* C12H10P2Te2 (#1), at p = 6 GPa: vdW-DF-cx theoretical E_gap 0.3 eV
* Lu2TaN3O (#71): r2SCAN meta-GGA formation energy from the elements -1.9 eV per atom
* intermetallic MoIrCu4 (#216): PET-OMAD-S (machine-learned potential) longitudinal wave velocity of the polycrystalline aggregate 5.238 km s⁻¹, transverse acoustic velocity vT in polycrystalline form 2.650 km s⁻¹, elastic Debye temperature θD 384.5 K
* CdZn3S3Se (#156): DFT-LDA reciprocal of the direction-averaged inverse hole effective mass 0.358 m_e
* Zn2SnGeO6 (#146): TASK CBM effective mass 0.26 m_e
* Hf3Mo2C3N2 (#139): DFT (PBEsol) lowest zone-center optical phonon frequency (negative if imaginary) 36.23 cm-1
* strontium carbide SrC2 (#2), P-1 configuration 1 prior to optimization: DFT (PBEsol) V/N 19 A^3/atom; vs measured: SrC2 (I4/mmm): volume 19.09 Å³/atom (diffraction)
* intermetallic CoRu8 (#139): r2SCAN meta-GGA C33 505.6 GPa, C44 251.6 GPa, VRH Poisson's ratio 0.250, longitudinal wave velocity of the polycrystalline aggregate 6.955 km s⁻¹, transverse acoustic velocity vT in polycrystalline form 4.016 km s⁻¹, elastic Debye temperature θD 561.7 K
* rubidium telluride RbTe (#189): DFT (PBEsol) theoretical lowest direct band-gap energy E_dir 0.936 eV
* lithium rhodium selenide LiRhSe2 (#166): MACE-MPA-0 (machine-learned potential) compression modulus 52 GPa
* SrHOI (C2/m), on the lattice of SrHOBr: HSE06+BSE n(589 nm) with excitonic effects 2.065
* hafnium titanium chromium nitride HfTi2Cr2N5 (#160), (10-10) biaxial strain, ε = -3.6%: r2SCAN meta-GGA total magnetic moment per atom 0.4 μ_B/atom
* intermetallic Ir2PtAl3 (#65): DFT (PBEsol) compression modulus 232 GPa
* Al2NbB4 (Immm): DFT (PBEsol) electronic density of states near the Fermi level (within about 0.2 eV) 0.232 states/eV per atom
* Mg2ZnS2Te (#36): HSE06 hybrid DFT theoretical E_gap 3.5 eV
* intermetallic NbAu (#123): DFT (PBEsol) V/N 17 A^3/atom
* Ag4Zn2Sn2SOTe6 (#8): r2SCAN meta-GGA Zn-site bond distance averaged over the first neighbor shell 2.524 Å
* intermetallic Gd3Pb7 (#65), lattice fixed to that of Gd3Sn7: DFT (PBEsol) total magnetic moment per atom 2.1 μ_B/atom
* Al3In3Se2S4 (#1): DFT (PBEsol) (remark: without LO-TO splitting) ω_max(Γ) 398 cm-1
* intermetallic MnFeNi4Ga2 (#123), ε_[001] = +1%, uniaxial: AM05 (remark: doubtful: the result may owe much to the strain of another method's geometry) electronic density of states near the Fermi level (within about 0.2 eV) 0.870 states/eV per atom
* lead tin sulfide PbSnS2 (#38): HSE06@PBE theoretical lowest direct band-gap energy E_dir 1.274 eV
* B2NP (#51): TASK CBM effective mass 0.29 m_e
* intermetallic BaSrCd2 (#160): DFT (PBEsol) electronic density of states near the Fermi level (within about 0.2 eV) 0.877 states/eV per atom, mean Fermi velocity ⟨vF⟩ 3.094 10⁵ m/s, GH 8.50 GPa, Hill-averaged Young's modulus 21.55 GPa, C11 44.84 GPa, C12 16.05 GPa
* SnPbCd2Br4I4 (#2), (100) biaxial strain, ε = +1.5%: r²SCAN+rVV10 CBM effective mass 0.37 m_e